DFT results

LDA gives the indium gallium aluminum antimonide In2GaAlSb4 in I-42m, tetragonal an average volume per atom of 31.1 A^3/atom.
r2SCAN predicts that Ag<sub>2</sub>PtPd in F222 has an average volume per atom of 16.1 A^3/atom.
HISS predicts that HfRuTiSi2 in I-4m2 has an average volume per atom of 15.5 A^3/atom.
r2SCAN+rVV10 predicts that PtPd<sub>2</sub>RuGe<sub>2</sub> in P-4m2 has an average volume per atom of 15.6 A^3/atom.
HSE12s gives GaSb3N3As in P3m1 an average volume per atom of 20.5 A^3/atom.
PBEsol gives BiLaK<sub>2</sub>Se<sub>4</sub> in P2/m an average volume per atom of 30.6 A^3/atom.
OFR2 gives Ir<sub>7</sub>Ti in Fm-3m (under biaxial strain of +1% in the (001) plane) an average volume per atom of 14.3 A^3/atom.
EAM (force field) predicts that Ag4Al3 in Immm (remark: doubtful: it relaxed to a cell whose proportions differ from the given one's by over 8%) has an average volume per atom of 16.7 A^3/atom.
PET-OMAD-S (machine-learned potential) predicts that HgCuSe2 in P3m1 has an average volume per atom of 23.7 A^3/atom.
GFN1-xTB (tight binding) gives Ge<sub>5</sub>Si<sub>3</sub> in Cm an average volume per atom of 23.4 A^3/atom.
vdW-DF predicts that SnBrI in C2/m has an average volume per atom of 40.2 A^3/atom.
PBEsol predicts that Ga<sub>2</sub>Cu<sub>4</sub>Zr<sub>3</sub> in P-62m has an average volume per atom of 15.6 A^3/atom.
HSEsol+SOC gives Ga<sub>2</sub>CaSi<sub>2</sub> in P-3m1 an average volume per atom of 20.5 A^3/atom.
rVV10 gives SnZrSSe<sub>3</sub> in P3m1 (at 1.5 GPa) an average volume per atom of 24.9 A^3/atom.
MS1 gives Zn<sub>5</sub>STe<sub>4</sub> in I-4m2 an average volume per atom of 26.6 A^3/atom.
PBEsol predicts that In<sub>2</sub>MgGeO<sub>6</sub> in R3 has an average volume per atom of 11.1 A^3/atom.
r2SCAN gives BaLi2Te2 in I4/mmm an average volume per atom of 28.7 A^3/atom.
r2SCAN gives CuScSe<sub>2</sub> in R-3m an average volume per atom of 25.0 A^3/atom.
r2SCAN gives TaLaSi in P4/nmm an average volume per atom of 23.1 A^3/atom.
LDA gives LiScPtSn in F-43m (+1% biaxial strain in the (001) plane) an average volume per atom of 16.4 A^3/atom.
LDA predicts that PtGe<sub>2</sub> in Pnnm has an average volume per atom of 17.3 A^3/atom. Experiment gives it a volume of 17.39 Å³/atom (diffraction).
mBEEF gives GaCo<sub>4</sub>Lu in F-43m an average volume per atom of 13.3 A^3/atom.
PBEsol predicts that OsO2 in Pa-3 has an average volume per atom of 9.7 A^3/atom. Measurements on OsO2 (P42/mnm) find a volume of 10.75 Å³/atom (diffraction).
HSE06 predicts that Y<sub>2</sub>Ge<sub>2</sub>O<sub>7</sub> in C2/m (under biaxial strain of -1% in the (001) plane) has an average volume per atom of 14.0 A^3/atom. Measurements on unstrained Y2Ge2O7 (P41212) find a volume of 13.02 Å³/atom (diffraction).